| compound | symmetry | case | method | remark | result | expt. |
|---|---|---|---|---|---|---|
| monoclinic ordered In0.25Ga0.5Al0.25Sb0.5As0.5 | Cm, monoclinic | - | PBE | - | bulk modulus B 50 GPa | - |
| Bi4P4Te3S3 | P2/m | - | AM05 | - | cell volume per atom 25.5 Å³ per atom | - |
| Si2GeSn | P3m1 | Ga substituting for Si (next to 3 Si and 1 Sn), 25% Ga | revTPSS | - | average DOS within approximately ±0.4 eV of the Fermi level 0.209 states/eV per atom | - |
| monoclinic ordered Ge0.75Si0.25 | C2/m, monoclinic | - | PBEsol | - | formation energy 0.01 eV atom⁻¹ | - |
| monoclinic Cu3TeS3Cl | Cm, monoclinic | neutral V_Cu (site 1 of 2), under +0.5% of biaxial strain in the (11-20) plane, 32-atom cell, from the pure elements | optB88-vdW | doubtful: it includes the strain energy of another functional's geometry | E_f 0.52 eV | - |
| RbCuO | I4/mmm | N substituting for O, 25% N | PBE+U+D3(BJ) | - | net spin magnetization integrated over the cell 1 μ_B; highest spin magnetic moment among all atomic sites 0.517 μ_B | - |
| trigonal SnSi4C3Ge2 | P3m1, trigonal | (11-20) facet, 5.2 Å film | PBEsol | - | surface energy per unit area 0.92 J/m2 | - |
| orthorhombic ordered In0.75Al0.25P | Amm2, orthorhombic | - | PET-OMAD-S (machine-learned potential) | - | cell volume per atom 24.1 Å³ per atom | - |
| cubic BaZrO3 | Pm-3m | neutral Ba interstitial, 40-atom cell, from the pure elements | PET-OMat-S (machine-learned potential) | - | E_f 9.31 eV | - |
| rhombohedral Ti2NbTa2C5 | R3m, rhombohedral | P_C (site 3 of 5), 20% P | r2SCAN | - | lattice parameter along the a axis 3.169 Å; unit-cell parameter c 40.65 Å; ⟨d⟩ from the doped site to its 6 NNs 2.604 Å; ΔV_atom/V_atom 9.127 % | - |
| rhombohedral ordered Hf0.6Zr0.4N | R-3m, rhombohedral | O_N (site 1 of 3), 6.67% O | LDA | - | average DOS within approximately ±0.4 eV of the Fermi level 0.323 states/eV per atom | - |
| Cs2AgAuI3Cl3 | Fmm2 | - | PBE | - | electron band mass 0.56 m_0 | - |
| hexagonal InFeO3 | P6_3/mmc, hexagonal | - | rSCAN | - | average DOS within approximately ±0.4 eV of the Fermi level 0.228 states/eV per atom; spin polarization ratio near the Fermi energy 26.90 %; highest spin magnetic moment among all atomic sites 4.008 μ_B | - |
| hexagonal Al2CO (aluminum monoxycarbide) | P-6m2, hexagonal | (11-20) facet, 8.6 Å film | HSE06@PBE | - | calculated E_g 3.29 eV | - |
| rhombohedral Li4CaMgSi2 | R3m, rhombohedral | (11-20) facet, 6.7 Å film | r²SCAN+D4 | doubtful: it includes the strain energy of another functional's geometry | surface energy per unit area 0.76 J/m2 | - |
| monoclinic PdNi | C2/m, monoclinic | (100) facet, 4.3 Å film | LDA | - | average DOS within approximately ±0.2 eV of the Fermi level 1.799 states/eV per atom; spin polarization ratio near the Fermi energy -77.89 %; highest spin magnetic moment among all atomic sites 0.879 μ_B | - |
| monoclinic HfZr2SnS8 | Cm, monoclinic | sheet, 1 layer | r²SCAN+D3(BJ) | - | nearest-neighbor distance averaged over all atoms 2.542 Å; thickness excluding van der Waals radii 3.095 Å; lattice parameter along the a axis 3.655 Å; b 12.72 Å | - |
| WN | P63mc | - | PBE | - | lattice parameter along the a axis 2.918 Å; unit-cell parameter c 6.459 Å; density ρ 13.79 g/cc; nearest-neighbor distance averaged over all atoms 2.005 Å; separation of the closest pair of atoms 2.005 Å | WN (hexagonal, P-6m2): density = 15940 kg/m³, or 15.94 g/cm³ |
| triclinic Na2AgBi3S6 | P-1, triclinic | - | PBE | - | lattice parameter along the a axis 4.051 Å; b 7.127 Å; unit-cell parameter c 10.68 Å | - |
| tetragonal CaCo2As2 | I4/mmm, tetragonal | - | r²SCAN+rVV10 | - | average DOS within approximately ±0.4 eV of the Fermi level 0.517 states/eV per atom; highest spin magnetic moment among all atomic sites 0.869 μ_B | ordered moment = 0.37 μB (for Co, 10 K, saturation magnetisation) |
| Sr2HfRuO6 | I4/m | (100) surface, 11.4 Å film | PBE | - | WF 4.22 eV | - |
| karrooite (MgTi2O5) | Cmcm | (001) surface, 5.1 Å film | PET-OMAD-S (machine-learned potential) | - | surface energy per unit area 1.36 J/m2 | - |
| rhombohedral Ga2CS | R3m, rhombohedral | (11-20) facet, 10.5 Å film | revPBE+D3(BJ) | - | ionisation energy 4.94 eV | - |
| Ba2SrCa15 | C2/m | - | PBE | - | average DOS within approximately ±0.4 eV of the Fermi level 1.273 states/eV per atom; ΔE_mix vs. C2/m SrCa5 and C2/m BaCa5 0.095 meV per atom | - |